Computed values

GGA-PBE run on InCuLiS3 (space group Imm2), under 6 GPa finished: cell length a = 3.425 Å, lattice parameter b = 4.417 Å, lattice constant c = 13.91 Å, mass per unit volume = 4.444 g/cc, mean nearest-neighbour distance = 2.350 Å, minimum first-shell distance around Cu = 2.214 Å
GGA-PBEsol run on WZrSi (space group P-62m), under 3 GPa finished: cell length a = 6.992 Å, lattice constant c = 3.448 Å, mass per unit volume = 10.34 g/cc, mean nearest-neighbour distance = 2.607 Å, mean W-site bond distance (CN = 12) = 2.865 Å
r²SCAN run on Cr2MgO4 (space group I41/amd), under biaxial strain of +2% in the (001) plane finished: cell length a = 6.044 Å, lattice constant c = 8.033 Å, mass per unit volume = 4.353 g/cc, mean nearest-neighbour distance = 1.983 Å, minimum first-shell distance around Mg = 1.977 Å, maximum first-shell bond length around magnesium = 1.977 Å [measured: unstrained Cr2MgO4 (I41/amd): a = 5.894, c = 8.315 Å (5.7 K, synchrotron X-ray powder diffraction); unstrained Cr2MgO4 (spinel, Fd-3m): density 4.39 g/cm³ (specific gravity)]
GGA-PBE run on Cs2Li2SiO4 (space group P-1) finished: cell length a = 5.598 Å, lattice parameter b = 5.802 Å, lattice constant c = 9.518 Å, mass per unit volume = 4.120 g/cc, mean nearest-neighbour distance = 2.020 Å, minimum first-shell distance around O = 1.640 Å [measured: a = 5.581 Å (powder, Guinier-Simon X-ray diffraction, on the paper's own axes)]
GGA-PBE run on PbCu2O2 (space group C2/c) finished: cell length a = 8.268 Å, lattice parameter b = 8.461 Å, lattice constant c = 6.103 Å, mass per unit volume = 7.709 g/cc, mean nearest-neighbour distance = 1.955 Å, conventional unit cell angle β = 132.3 deg [measured: a = 8.223, b = 8.289, c = 6.015 Å (diffraction, on the paper's own axes)]
GGA-PBEsol run on CuNa3O2 (space group Ibam), under biaxial strain of -0.8% in the (001) plane finished: cell length a = 5.239 Å, lattice parameter b = 10.37 Å, lattice constant c = 5.946 Å, mass per unit volume = 3.383 g/cc, mean nearest-neighbour distance = 2.094 Å, minimum first-shell distance around Cu = 1.865 Å
GGA-PBEsol run on ZnBe3S3Se (space group R3m) finished: cell length a = 3.556 Å, lattice constant c = 35.26 Å, mass per unit volume = 3.452 g/cc, mean nearest-neighbour distance = 2.146 Å
GGA-PBEsol run on NiCrSe2 (space group P-3m1) finished: cell length a = 3.596 Å, lattice constant c = 5.552 Å, mass per unit volume = 7.174 g/cc, mean nearest-neighbour distance = 2.488 Å, minimum first-shell distance around Cr = 2.518 Å, maximum first-shell bond length around chromium = 2.776 Å
GGA-PBE run on WSi2C3 (space group P3m1) finished: cell length a = 3.109 Å, lattice constant c = 8.141 Å, mass per unit volume = 6.725 g/cc, mean nearest-neighbour distance = 1.921 Å
rev-vdW-DF2 run on MgSnO2 (space group P4mm), under 4 GPa finished: cell length a = 3.854 Å, lattice constant c = 15.85 Å, mass per unit volume = 4.936 g/cc, mean nearest-neighbour distance = 2.071 Å
PBE+D3(BJ) run on As2SeTe2 (space group C2/m) finished: cell length a = 14.35 Å, lattice parameter b = 3.940 Å, lattice constant c = 9.084 Å, mass per unit volume = 6.293 g/cc, mean nearest-neighbour distance = 2.622 Å, conventional unit cell angle β = 95.72 deg
r²SCAN run on NbTaO4 (space group Pmmm), uniaxial strain ∥ [010]: -0.5% finished: cell length a = 2.890 Å, lattice parameter b = 6.967 Å, lattice constant c = 7.005 Å, mass per unit volume = 7.956 g/cc, mean nearest-neighbour distance = 2.002 Å, minimum first-shell distance around Nb = 1.992 Å